Calculated properties

## zinc-blende CdTe(110) slab, film thickness 11.7 Å
RPBE results
E<sub>vac</sub> − E<sub>VBM</sub>: 5.21 eV
experiment: ionisation energy = 5.78 eV ((110) face)

## Sc2TaNbO8 (space group Cmmm), (010) surface, 3.5 Å film
PBE results
E<sub>vac</sub> − E<sub>VBM</sub>: 6.39 eV